DFT results

Formula, Space group, System, Theory, Remark, Theoretical direct gap Eg^dir [eV], experiment
calcite-type gallium borate, -, -, revTPSS, -, 4.19, -
zircon-type yttrium arsenate, -, r2SCAN-optimized structure, G0W0@r2SCAN, -, 7.19, -
chalcopyrite zinc tin phosphide, "I-42d, #122", -, PBE0, -, 2.32, band gap 1.62 eV
weissbergite (TlSbS2), P-1, -, HSE06+D3, -, 1.69, "smallest direct gap 1.69 eV (300 K, reflectivity)"
FeI2, P-3m1, -, r2SCAN0, -, 4.18, -
CuDy₂BaO₅, "Pnma, #62", -, HSE, 4f levels left out, 3.77, -
In₂Te₃ (indium(III) telluride), "Imm2, #44", r2SCAN+rVV10 optimized structure, LC-ωPBE, -, 5.30, In2Te3 (F-43m): smallest direct gap 1.14 eV (298 K)
monoclinic sodium nickel oxide, -, -, B3LYP, -, 2.76, -
monoclinic bismuth(III) oxide, -, -, PBE0, -, 4.38, "Bi2O3 (β, tetragonal, P-421c): band gap 2.58 eV"
AgIO3, Pca21, -, PBE0, -, 4.86, band gap 3.4 eV (approximate value)
wurtzite-stannite copper cadmium germanium sulfide, "Pmn2₁, #31", r2SCAN-optimized structure, HSE06 with spin-orbit coupling, -, 1.67, band gap 2.05 eV (orthorhombic)
Pb₅S₂I₆, "C2/m, #12", r2SCAN+rVV10 optimized structure, evGW0, -, 2.88, "optical gap 2.0 eV (single crystal, 298 K, approximate value, reflectance)"
K₂Hg(CN)₄ (potassium tetracyanomercurate), "Fd-3m, #227", -, HSE, -, 7.57, -
cooperite (platinum(II) sulfide), -, -, HSE, -, 1.82, "optical gap 1.4 eV (at an unstated temperature, by diffuse reflectance)"
CaB4O7, P21/c, -, RPBE, -, 5.66, -
monoclinic gallium(III) selenide, -, r2SCAN-optimized structure, an optimally tuned hybrid with spin-orbit coupling, -, 2.49, band gap 2.28 eV (optical absorption edge)